Within DFT-r2SCAN, rhombohedral Lu4SiGe3O14 in R-3m (remark: without LO-TO splitting) is found to have a highest phonon wavenumber at q = 0 (without LO–TO splitting) of 803 cm⁻¹.
Within DFT-r2SCAN, Cs3RbAuI2Cl in Pm is found to have a mean interatomic distance between rubidium and its 6 nearest neighbouring atoms of 3.621 Å and a mean interatomic distance between cesium and its 6 nearest neighbouring atoms of 3.712 Å.
Within DFT-r2SCAN, RhAsTe in Pca21 is found to have an E_form of -0.6 eV atom⁻¹.
Within DFT-PBEsol, chalcopyrite-type zinc tin antimonide (+0.75% equibiaxial strain in (110)) is found to have a theoretical band gap of 0.0 eV. Experiment gives unstrained ZnSnSb2 (I-42d) a band gap of 0.4 eV.
monoclinic gadolinium pyrosilicate in C2/m (ε_biax = +1.5% in the (100) plane, all other strains zero) was studied in DFT-PBEsol, where its total magnetic moment per atom equals 1.3 μ_B/atom.
Within PET-OMAD-S+D3(BJ) (machine-learned potential), hexagonal tungsten sulfoselenide in P-6m2 (2/2 superlattice) is found to have a V/N of 18 Å3/atom.
PdPtGe2S4Se2 in Cm was studied in DFT (LDA), where its theoretical band gap equals 0.9 eV.
Within DFT-PBEsol, rhombohedral HfZrMoN2 in R3m is found to have a lowest optical phonon frequency at Γ (imaginary shown as negative) of 84.85 cm⁻¹, a phonon contribution to the basal-plane electrical resistivity at 300 K of 50.22 μΩ cm, a 300 K lattice-scattering resistivity along c of 33.47 μΩ cm, a λep of 0.879 and an electron mean free path at 300 K of 2.869 nm.